DFT (r2SCAN) predicts that Au3 Hf2 Pd4 (space group C2/m) has a 400–700 nm absorption cross section per volume of a sphere in water in the small-particle limit of 11 μm²/μm³ and a 700–1350 nm absorption cross section per volume of a sphere in water in the small-particle limit of 6.0 μm²/μm³.
DFT (r2SCAN) predicts that CaMg2Pd9 (space group P4/mmm) has an ω<sub>p</sub> of 4.73 eV, a root-mean-square Fermi velocity of 4.00 ×10⁵ m/s, a ρ<sub>0</sub> × λ of 11.3 ×10⁻¹⁶ Ω m², an ω<sub>p</sub>,min of 4.20 eV, a largest intraband plasma frequency of 4.97 eV and a ρλ product along the best axis of 10.3 ×10⁻¹⁶ Ω m².
hybrid DFT (HSE06) gives Li1 Mn1 O5 Pa1 (space group C2/c) a largest unsigned sphere-projected magnetic moment among manganese sites of 2.61 μ_B.
DFT (r2SCAN) gives Au1 Hf1 Pd6 (space group P4/mmm) a real part of the dielectric function at 633 nm of 7.9 and an optical dielectric constant (imaginary part, 633 nm) of 22.
r2SCAN+rVV10 predicts that Cl6 Rb4 Sr1 (space group R-3c) has a V/N of 33 A^3/atom.
DFT (r2SCAN) gives Cr2 Cs1 O8 Y1 (space group P-3m1) a V/N of 20 A^3/atom.
r2SCAN+U+rVV10 predicts that Sn2VF8 (space group C2/m) has a m<sub>e</sub>* of 40.00 m0.
DFT (r2SCAN) predicts that Fe6 Ga6 Y1 (space group Immm) has an average Bader charge of Y of 1.61 e, an average Bader charge of Fe of -0.10 e and an average Bader charge of Ga of -0.17 e.
DFT (r2SCAN) gives In2 Pt2 Y1 (space group P-3m1) a n(Y 4d) per atom summed over filled states of 2.0, an yttrium 4d band centre (filled states only, Fermi level at zero) of -3.10 eV, a n(Pt 5d) per atom summed over filled states of 9.0, a platinum 5d band centre (filled states only, Fermi level at zero) of -3.36 eV, a n(In 5s) per atom summed over filled states of 1.1 and an indium 5s band centre (filled states only, Fermi level at zero) of -5.98 eV.
DFT (r2SCAN) gives InRhO<sub>3</sub> perovskite an energy separation between the two highest valence bands of 0.00 eV.
r2SCAN + SOC gives K(NH3)2NH2 (space group C2221) a valence-band spin splitting of 0.00 meV and a spin splitting of the conduction band of 0.00 meV.
DFT (r2SCAN) gives Dy3 Ga1 Ni1 S7 (space group P6<sub>3</sub>) (remark: 4f levels left out) a computed E<sub>g</sub>^dir of 1.69 eV.
r2SCAN+rVV10 predicts that Cl1 La1 Te1 (space group Pnma) has a La–Cl nearest-neighbor distance of 3.00 Å and a La–Te nearest-neighbor distance of 3.31 Å.
r2SCAN+rVV10 gives Pd5 Sn1 Te2 (space group I4/mmm) a computed E<sub>g</sub> of 0.0 eV.
r2SCAN+rVV10 gives Bi2Te2Se (space group P21/m) an E above hull of 95 meV atom⁻¹, an atomisation energy per atom of 2.81 eV/atom, a ρ of 7.56 g/cm3 and a ΔH<sub>f</sub> (incl. SOC) of -0.164 eV/atom. In experiments on Bi2Te2Se (R-3m), the formation enthalpy is -102 kJ/mol, or -0.211 eV per atom (at 298 K, by electromotive force measurements). In experiments on Bi2Te2Se (kawazulite, R-3m), the density is 8.08 g/cm³ (calculated from X-ray cell).
DFT (r2SCAN) gives ordered Hg<sub>0.2</sub>Cd<sub>0.8</sub>O (space group I4/m) a R(450 nm) of 23 %, a R(550 nm) of 23 %, a R(633 nm) of 24 % and a R(650 nm) of 24 %.
r2SCAN+rVV10 gives Al4 Ba7 Sb9 (space group Pmmn) an Al–Sb nearest-neighbor distance of 2.62 Å and a Ba–Sb nearest-neighbor distance of 3.31 Å.
DFT (r2SCAN) predicts that Ca1 Mg1 Sr1 (space group I4mm) has a shear modulus of 11.3 GPa, a modulus of elasticity in tension of 28.3 GPa, a Poisson's ratio (μ) of 0.25, a ρ of 2.14 g/cm3, a hydrostatic bulk modulus of 19.1 GPa and a universal anisotropy factor A<sub>U</sub> of 1.6.
DFT (r2SCAN) gives Ga1 Ir1 Rh2 Y4 (space group P4/mmm) a formation energy from the elements of -0.8 eV/atom.
DFT (r2SCAN) gives La5 Pd1 Zn4 (space group P4/mmm) a La–Pd nearest-neighbor distance of 3.18 Å and a La–Zn nearest-neighbor distance of 3.23 Å.
DFT (r2SCAN) gives Ag5 Cu2 (space group C2/m) a real part of the dielectric function at 633 nm of -15 and an optical dielectric constant (imaginary part, 633 nm) of 2.6.
DFT (r2SCAN) predicts that PdPt2Sn6 (space group P-3m1) has an interband part of Im ε(ω) at a photon energy of 3 eV of 12 and an interband part of Im ε(ω) at a photon energy of 5 eV of 7.5.
DFT (r2SCAN) predicts that Y2ZrIr4Ge3 (space group P-4m2) has an ω<sub>p</sub> of 3.00 eV, a root-mean-square Fermi velocity of 3.97 ×10⁵ m/s, a ρ<sub>0</sub> × λ of 22.7 ×10⁻¹⁶ Ω m², an ω<sub>p</sub>,min of 2.35 eV, a largest intraband plasma frequency of 3.27 eV and a ρλ product along the best axis of 19.1 ×10⁻¹⁶ Ω m².
DFT (r2SCAN) gives Ag3 Au1 Ca4 (space group P4/mmm) (remark: metallic, and in good metals electrons carry most of the heat) a Pugh ratio (K/G) of 2.64, a longitudinal wave velocity of 3.38 km s⁻¹, a transverse acoustic velocity of 1.69 km s⁻¹, a Debye sound velocity v<sub>D</sub> of 1.90 km s⁻¹, a characteristic Debye temperature Θ of 194 K and a κ<sub>ph</sub>,min of 0.44 W/m-K.
r2SCAN+rVV10 gives Sr4YSe5 (space group I4/m) a V/N of 29 A^3/atom.
r2SCAN+U predicts that MnIn2HfO6 (space group R3) has a DOS effective mass m<sub>d</sub>* of the conduction band of 0.33 m0, a conduction band effective density of states N<sub>c</sub> at 300 K of 4.7e+18 cm^-3, an energy separation to the next conduction band of the same spin of 1.76 eV, a m<sub>h</sub>* of 14 m0, a hole DOS effective mass of 14 m0 and an effective density of states in the valence band at 300 K of 1.3e+21 cm^-3.
r2SCAN+rVV10 predicts that Cs2 Ho1 Lu1 S4 (space group P-3m1) has a Lu–S nearest-neighbor distance of 2.72 Å, a Ho–S nearest-neighbor distance of 2.74 Å and a Cs–S nearest-neighbor distance of 3.44 Å.
r2SCAN+rVV10 shifted to the HSE06 gap predicts that Cs1 Cu1 Te2 Zn1 (space group Cmme) has a computed absorption onset relative to the band gap of 0.30 eV, a direct absorption onset at α = 10 μm⁻¹ of 3.12 eV, an absorption coefficient at 589 nm from direct transitions of 0.00 per μm and an ideal solar cell efficiency for a 0.5 μm thick absorber with direct absorption only of 7.2 %.
DFT (r2SCAN) gives Sr3In2Al2 (space group C2/m) an interband part of Im ε(ω) at a photon energy of 3 eV of 8.0 and an interband part of Im ε(ω) at a photon energy of 5 eV of 4.6.
r2SCAN+rVV10 gives C<sub>8</sub>H<sub>13</sub>NO<sub>3</sub>S (space group P2<sub>1</sub>) a formation energy from the elements of -0.3 eV/atom.
r2SCAN+rVV10 gives C<sub>5</sub>H<sub>8</sub>O<sub>5</sub>Zn (space group P2<sub>1</sub>/c) a hole DOS effective mass of 12 m0, an effective density of states in the valence band at 300 K of 1e+21 cm^-3 and an energy separation between the two highest valence bands of 0.00 eV.
DFT (r2SCAN) gives Ca2 Mg1 O7 Si2 (space group P-42<sub>1</sub>m) a shear modulus of 40.5 GPa, a modulus of elasticity in tension of 107 GPa, a Poisson's ratio (μ) of 0.32, a ρ of 2.97 g/cm3, a hydrostatic bulk modulus of 96.7 GPa and a universal anisotropy factor A<sub>U</sub> of 0.66. In experiments on Ca2 Mg1 O7 Si2 (P-421m), the density is 2.94 g/cm³ (akermanite, mineral specific gravity) and the bulk modulus is 93.5 GPa (powder, synchrotron X-ray diffraction).